Simulation summary

r2SCAN gives rhombohedral Hf₃CN (space group R3m, rhombohedral) a rigidity modulus of 108 GPa and a Young modulus of 274 GPa.
r²SCAN+U predicts that monoclinic Co₂Fe₆VO₈(PO₄)₃ (space group Pm, monoclinic) has a rigidity modulus of 48 GPa and a Young modulus of 128 GPa.
r2SCAN gives rhombohedral ordered Ta₀.₂₅Nb₀.₇₅C (space group R3̄m, rhombohedral) a rigidity modulus of 219 GPa and a Young modulus of 535 GPa.
r2SCAN predicts that cubic intermetallic CuGa₂ (space group Fm3̄m, cubic) has a rigidity modulus of 35 GPa and a Young modulus of 93.2 GPa.
r2SCAN gives rhombohedral Y₂Mn₃Si (yttrium manganese silicide) (space group R3̄m, rhombohedral) a rigidity modulus of 52 GPa and a Young modulus of 124 GPa.
r²SCAN+rVV10 gives Ag3F8 (space group P21/c) a rigidity modulus of 16 GPa and a Young modulus of 41 GPa.
r2SCAN predicts that orthorhombic MgNiAs (magnesium nickel arsenide) (space group Pnma, orthorhombic) has a rigidity modulus of 35 GPa and a Young modulus of 95 GPa.
r2SCAN gives monoclinic intermetallic Mn₂Al₉ (space group P2₁/c, monoclinic) a rigidity modulus of 71 GPa and a Young modulus of 170 GPa.
r2SCAN gives orthorhombic intermetallic Co₂NiPt (space group Ama2, orthorhombic) a rigidity modulus of 86 GPa and a Young modulus of 229 GPa.
r2SCAN gives hexagonal HfMnCo₂B₂ (hafnium manganese cobalt boride) (space group P6/mmm, hexagonal) a rigidity modulus of 152 GPa and a Young modulus of 378 GPa.
r2SCAN predicts that hexagonal Fe₇B₃ (iron boride) (space group P6₃mc, hexagonal) has a rigidity modulus of 95 GPa and a Young modulus of 249 GPa.
r2SCAN gives tetragonal Nb₃MnC (niobium manganese carbide) (space group P4/nmm, tetragonal) a rigidity modulus of 71 GPa and a Young modulus of 189 GPa.
r²SCAN+U predicts that hexagonal Cu₂FeRh₃O₇ (copper iron rhodium oxide) (space group P6₃/mmc, hexagonal) has a rigidity modulus of 55 GPa and a Young modulus of 150 GPa.
r2SCAN predicts that orthorhombic Ba₄TaV₃O₁₂ (barium tantalum vanadium oxide) (space group Immm, orthorhombic) has a rigidity modulus of 112 GPa and a Young modulus of 272 GPa.
r2SCAN predicts that cubic KTcO₃ (potassium technetium oxide) (space group Pm3̄m, cubic) has a rigidity modulus of 124 GPa and a Young modulus of 308 GPa.
r²SCAN+U gives tetragonal KCuMnF₆ (potassium copper manganese fluoride) (space group P4₂/mmc, tetragonal) a rigidity modulus of 32 GPa and a Young modulus of 82 GPa.
r²SCAN+U gives monoclinic LiCuZnCrO₄ (space group P2/m, monoclinic) a rigidity modulus of 69 GPa and a Young modulus of 180 GPa.
r2SCAN gives NbV2Si (space group P42/mmc) a rigidity modulus of 87 GPa and a Young modulus of 228 GPa.
r2SCAN gives tetragonal intermetallic Fe₂CoNi₂Pt (space group P4/mmm, tetragonal) a rigidity modulus of 94 GPa and a Young modulus of 244 GPa.
r2SCAN predicts that SrZn2N2 (space group P-3m1) has a rigidity modulus of 83 GPa and a Young modulus of 203 GPa.
r²SCAN+rVV10 predicts that tetragonal Ag₂GaAlTe₄ (silver gallium aluminum telluride) (space group I4̄, tetragonal) has a rigidity modulus of 17 GPa and a Young modulus of 46 GPa.
r²SCAN+rVV10 gives trigonal ordered MoTe₁.₅Se₀.₅ (space group P3m1, trigonal) a rigidity modulus of 31 GPa and a Young modulus of 75 GPa.
r2SCAN gives trigonal intermetallic MnCo₃GaAl (space group P3m1, trigonal) a rigidity modulus of 110 GPa and a Young modulus of 270 GPa.
r²SCAN+U predicts that tetragonal CoPd₂F₆ (cobalt palladium fluoride) (space group P4₂/mnm, tetragonal) has a rigidity modulus of 22 GPa and a Young modulus of 61 GPa.
r2SCAN predicts that hexagonal Mn₃Fe₃Ge₂B (space group P6̄2m, hexagonal) has a rigidity modulus of 88 GPa and a Young modulus of 222 GPa.
r2SCAN predicts that Be4SiC3 (space group I-4m2) has a rigidity modulus of 224 GPa and a Young modulus of 494 GPa.
r2SCAN predicts that trigonal intermetallic CrRu₃Ga₂ (space group P3̄m1, trigonal) has a rigidity modulus of 107 GPa and a Young modulus of 277 GPa.
r²SCAN+U predicts that trigonal CuO (copper oxide) (space group P3₁21, trigonal) has a rigidity modulus of 47 GPa and a Young modulus of 128 GPa. Measurements on CuO (C2/c) find a shear modulus of 47 GPa (polycrystal, measured elastic data extrapolated to full density) and a Young's modulus of 125 GPa (polycrystal, measured elastic data extrapolated to full density).
r2SCAN predicts that WCoB (space group Pnma) has a rigidity modulus of 215 GPa and a Young modulus of 536 GPa.
r2SCAN gives cubic Nb₄Mn₈Sn₃Ge (niobium manganese tin germanide) (space group Pm3̄m, cubic) a rigidity modulus of 47 GPa and a Young modulus of 124 GPa.
r2SCAN predicts that tetragonal intermetallic Fe₄NiPd₃ (space group I4/mmm, tetragonal) has a rigidity modulus of 74 GPa and a Young modulus of 196 GPa.
r²SCAN+rVV10 predicts that trigonal intermetallic BaInBi (space group P3m1, trigonal) has a rigidity modulus of 16 GPa and a Young modulus of 41 GPa.